formula & space group & system & functional & remark & result & experimental value \\
\hline
rhombohedral CaUO4 & - & - & DFT-r2SCAN & - & static dielectric constant κ 18.1 & - \\
tetragonal Ca2SiB2O7 & P-421m & - & DFT-r2SCAN & - & mean Ca on-site force constant 157 N/m; mean Si on-site force constant 715 N/m; mean B on-site force constant 455 N/m; mean O on-site force constant 338 N/m & - \\
NiAu2F8 & P21/c & at 600 K & r²SCAN+U & - & median heat-carrier speed in the most thermally conductive direction 1.3 km/s; median lifetime of heat-carrying phonons along the direction of highest thermal conductivity 3.4 ps & - \\
hexagonal YCuIn & P-62m & - & DFT-r2SCAN & - & Tc using a Morel–Anderson pseudopotential μ* of 0.10 0.00 K; Tc using a Morel–Anderson pseudopotential μ* of 0.16 0.00 K & - \\
rhombohedral Na3AuS2 & R-3c & - & DFT-r2SCAN & - & cell volume per atom 23.1 A^3/atom & volume = 23.31 Å³/atom (diffraction) \\
SrSi7P10 & P1 & - & DFT-r2SCAN & - & n for E ∥ (θ = 78° from z, φ = 165° from x) 3.151; n for E ∥ (θ = 40° from z, φ = 60° from x) 3.158; n for E ∥ (θ = 53° from z, φ = −95° from x) 3.255 & - \\
orthorhombic Ni2GeSi & Pmc21 & - & DFT-r2SCAN & - & frequency-pressure slope of the highest phonon mode 3.5 cm-1/GPa; Grueneisen coefficient of the highest-lying vibrational mode 1.48; lowest mode gamma of vibrations at 50 cm-1 or higher 0.96; bulk modulus B 163 GPa & - \\
Ba7Ca2Mn5O20 & R-3m & - & r²SCAN+U & - & calculated lowest direct bandgap 1.63 eV & - \\
triclinic C10H16O10Zn & P-1 & conduction electrons & HSE06 + SOC & - & thermoelectric power at 600 K and a carrier density of 1e+18 cm⁻³ -692 μV K⁻¹; thermoelectric power at 600 K and a carrier density of 1e+19 cm⁻³ -494 μV K⁻¹; thermoelectric power at 600 K and a carrier density of 1e+20 cm⁻³ -297 μV K⁻¹; thermoelectric power at 600 K and a carrier density of 1e+21 cm⁻³ -107 μV K⁻¹ & - \\
monoclinic TaSe3 & P21/m & - & r²SCAN+rVV10 & - & root-mean-square displacement of Ta along one axis at 0 K 0.029 Å; root-mean-square displacement of Se along one axis at 0 K 0.039 Å & - \\
La3TaO7 & Cmmm & electrons & HSE06 + SOC & - & thermoelectric power at 600 K and a carrier density of 1e+18 cm⁻³ -666 μV K⁻¹; thermoelectric power at 600 K and a carrier density of 1e+19 cm⁻³ -468 μV K⁻¹; thermoelectric power at 600 K and a carrier density of 1e+20 cm⁻³ -272 μV K⁻¹; thermoelectric power at 600 K and a carrier density of 1e+21 cm⁻³ -94 μV K⁻¹ & - \\
rhombohedral Zn3Al2SeS5 & R3 & - & DFT-r2SCAN & - & vibrational free energy at 50 K 43 meV atom⁻¹; vibrational free energy at 100 K 40 meV atom⁻¹; vibrational free energy at 200 K 25 meV atom⁻¹; vibrational free energy at 298 K 1 meV atom⁻¹; vibrational free energy at 600 K -115 meV atom⁻¹; vibrational free energy at 1000 K -326 meV atom⁻¹ & - \\
MgGeP2 & P-4m2 & holes & HSE06 + SOC & - & thermoelectric power at 900 K and a carrier density of 1e+18 cm⁻³ 567 μV K⁻¹; thermoelectric power at 900 K and a carrier density of 1e+19 cm⁻³ 570 μV K⁻¹; thermoelectric power at 900 K and a carrier density of 1e+20 cm⁻³ 375 μV K⁻¹; thermoelectric power at 900 K and a carrier density of 1e+21 cm⁻³ 184 μV K⁻¹ & - \\
famatinite-type Cu3AsSe4 & - & - & DFT-r2SCAN & - & αV/3 at 1000 K 13.0 ppm/°C; αV/3 at 1300 K 13.4 ppm/°C & - \\
FeCr2O4 & I41/amd & - & r²SCAN+U & - & centroid of the Fe-projected phonon DOS 188 cm-1; centroid of the Cr-projected phonon DOS 327 cm-1; centroid of the O-projected phonon DOS 481 cm-1 & - \\
orthorhombic CdZn3O4 & Pmn21 & - & r²SCAN + SOC & The undoped crystal's own electrons and holes change the coefficient by 10 μV/K or more up to 10¹⁹ per cm³ at 900 K, and the second set's often at heavier doping and lower temperature too. Those values, of which some even have their sign reversed, hang on the gap, and on giving electrons and holes the same relaxation time. r2SCAN usually makes a gap too narrow. HSE06 gives these bands a gap of 1.98 eV & undoped thermopower S at 600 K with relaxation time inversely proportional to the DOS -618 μV K⁻¹; undoped thermopower S at 900 K with relaxation time inversely proportional to the DOS -397 μV K⁻¹ & - \\